{"formula": "MoCu8", "sg": "No. 139", "xc": "GFN1-xTB (tight binding)", "frequency of the lowest Γ-point optical mode (negative values denote imaginary frequencies) [1/cm]": -37.99}
{"formula": "C2GeSi", "sg": "No. 160", "case": "-1% biaxial strain in the (0001) plane", "xc": "r2SCAN+rVV10", "lattice strain perpendicular to the (0001) planes [%]": 0.135}
{"formula": "YTiF6", "sg": "No. 225", "xc": "PBEsol+DMFT", "largest long-lived d-shell local moment in the paramagnetic state [Bohr magnetons]": 0.975, "max. d-shell μ_inst [Bohr magnetons]": 1.205}
{"formula": "MgGaB4", "sg": "No. 191", "xc": "DFT-LDA", "remark": "doubtful: it includes the strain energy of another functional's geometry", "formation enthalpy [eV atom⁻¹]": 0.08}
{"formula": "Al3S4", "sg": "No. 227", "xc": "HSE06 hybrid DFT", "calculated band-gap energy [eV]": 0.00}
{"formula": "GeSe2", "sg": "Fdd2", "case": "+2.4% biaxial strain in the (100) plane, other dimensions held", "xc": "r2SCAN meta-GGA", "calculated band-gap energy [eV]": 1.87, "measured": "unstrained GeSe2 (amorphous): optical gap = 2.2 eV (optical absorption)"}
{"formula": "Y2Ru3Cu", "sg": "R-3m", "xc": "r2SCAN meta-GGA", "formation enthalpy [eV atom⁻¹]": -0.30}
{"formula": "TiTa2SnSe8", "sg": "No. 10", "xc": "rev-vdW-DF2", "density of states within about 0.4 eV of the Fermi energy [states/eV per atom]": 0.407}
{"formula": "Be2CuInTe4", "sg": "No. 121", "xc": "r2SCAN meta-GGA", "mh* (harmonic average over directions) [m₀]": 0.265, "Hill-averaged shear modulus GH [GPa]": 29.16, "E_Hill [GPa]": 74.19, "C11 [GPa]": 80.61, "C12 [GPa]": 40.49}
{"formula": "Hf3TiS8", "case": "sheet, -3% biaxial strain in its plane", "xc": "HSE06 hybrid DFT", "EA [eV]": 5.33}
{"formula": "Sr2UCu2S5", "sg": "No. 12", "case": "+3% uniaxial strain along [001], other dimensions held", "xc": "r2SCAN meta-GGA", "maximum site-projected spin moment [Bohr magnetons]": 2.097}
{"formula": "C8H4Cr2O8P2", "sg": "No. 64", "xc": "rVV10", "mean atomic volume [A^3/atom]": 14.0, "measured": "volume = 14.39 Å³/atom (123 K, diffraction)"}
{"formula": "CaSiN2", "sg": "No. 122", "xc": "MACE-MPA-0 (machine-learned potential)", "C44 [GPa]": 100.7, "ν_VRH": 0.285, "longitudinal sound speed in the polycrystalline material [km/s]": 8.241, "transverse acoustic velocity vT in polycrystalline form [km/s]": 4.521, "Debye temperature ΘD from the average sound velocity [K]": 652.5}
{"formula": "KHgSe", "sg": "C2/m", "xc": "MACE-MPA-0 (machine-learned potential)", "remark": "without LO-TO splitting", "ω_max(Γ) [1/cm]": 147}
{"formula": "BaCa2Cu2Si2", "sg": "No. 166", "case": "on the lattice of BaCa2Cu2Ga2", "xc": "optPBE-vdW", "density of states within about 0.2 eV of the Fermi energy [states/eV per atom]": 0.429}
{"formula": "CuAl2-type Mo2B", "case": "-0.5% biaxial strain in the (001) plane", "xc": "r2SCAN meta-GGA", "mean atomic volume [A^3/atom]": 12.1, "measured": "unstrained Mo2B (I4/mcm): volume = 12.15 Å³/atom (diffraction)"}